{"compound": "Na4LiSc3F14 (sodium lithium scandium fluoride)", "space_group": "C2/m", "method": "r²SCAN", "average volume per atom [Å^3/atom]": 13.3}
{"compound": "Sr2Sb2O2S3", "space_group": "C2/m", "method": "r2SCAN+rVV10", "average volume per atom [Å^3/atom]": 21.6}
{"compound": "chrysoberyl (beryllium aluminate)", "method": "r²SCAN", "average volume per atom [Å^3/atom]": 8.1, "experimental value": "volume = 8.14 Å³/atom (diffraction)"}
{"compound": "intermetallic Sr6PdCd2", "space_group": "P-62m", "method": "r²SCAN", "average volume per atom [Å^3/atom]": 38.1}
{"compound": "NaTe", "space_group": "Cmcm", "method": "r2SCAN+rVV10", "average volume per atom [Å^3/atom]": 31.8}
{"compound": "SiS2 (silicon disulfide)", "space_group": "P-4m2", "method": "r²SCAN", "average volume per atom [Å^3/atom]": 22.3, "experimental value": "SiS2 (I-42d): volume = 21.34 Å³/atom (diffraction)"}
{"compound": "Cs3HfTe3I", "space_group": "P63", "method": "r2SCAN+rVV10", "average volume per atom [Å^3/atom]": 44.5}
{"compound": "intermetallic Li3YBi2", "space_group": "P-3m1", "method": "r2SCAN+rVV10", "average volume per atom [Å^3/atom]": 22.4}
{"compound": "intermetallic SrSn2", "space_group": "P63/mmc", "method": "r²SCAN", "average volume per atom [Å^3/atom]": 33.8}
{"compound": "SrLaOs2N4", "space_group": "I4/mmm", "method": "PBEsol", "average volume per atom [Å^3/atom]": 14.0}
{"compound": "CaPb2AuO6 (calcium lead gold oxide)", "space_group": "Cmmm", "method": "r²SCAN", "average volume per atom [Å^3/atom]": 14.7}
{"compound": "Li2OsSi (lithium osmium silicide)", "space_group": "R-3m", "method": "r²SCAN", "average volume per atom [Å^3/atom]": 13.9}
{"compound": "GaAl2AsS3", "space_group": "Pmm2", "method": "r2SCAN+rVV10", "average volume per atom [Å^3/atom]": 22.1}
{"compound": "intermetallic BaInSn2", "space_group": "P4/mmm", "method": "r²SCAN", "average volume per atom [Å^3/atom]": 30.8}
{"compound": "intermetallic Ca2Pt2Ga", "space_group": "Immm", "method": "r²SCAN", "average volume per atom [Å^3/atom]": 21.1}
{"compound": "AuAsTe", "space_group": "P213", "method": "r2SCAN+rVV10", "average volume per atom [Å^3/atom]": 23.7}